* ordered Sn₀.₂₅Ge₀.₇₅O₂ [Immm, no. 71]: r²SCAN static dielectric constant 14.6
* ordered GaSe₀.₇₅S₁.₂₅ [P1, no. 1]: GGA-PBEsol (remark: doubtful) static dielectric constant 12.7
* OP₄Pd₂S₁₁ [P2, no. 3]: r²SCAN static dielectric constant 9.0
* Be₄Se₅Zn [I4̄m2, no. 119]: r²SCAN static dielectric constant 8.0
* Ca5MgS6 [C2/m]: GGA-PBEsol static dielectric constant 13.0
* AsInSr [P3m1, no. 156]: GGA-PBEsol (remark: doubtful) static dielectric constant 19.9
* α-zinc diphosphide [P4₃2₁2, no. 96], +4.5% shear, axes [001] and [100]: r²SCAN static dielectric constant 10.0 [experiment: unstrained ZnP2 (P21/c): static permittivity = 9.1 (along a)]
* AlLuO₆Y₂ [R3̄, no. 148], (101̄0) plane strained biaxially by +2%: r²SCAN static dielectric constant 18.1
* BiLaLi₂Te₄ [P2/m, no. 10]: GGA-PBEsol static dielectric constant 49.9
* Ag₃F₇Ti [R3m, no. 160], uniaxial strain ε = +1% along [112̄0]: GGA-PBEsol static dielectric constant 11.1
* CsRbOsO2F4 [Cm], -3% biaxial strain in the (001) plane: r²SCAN static dielectric constant 7.4
* Ag₃KSe₄Sn [P4̄3m, no. 215]: r²SCAN static dielectric constant 8.8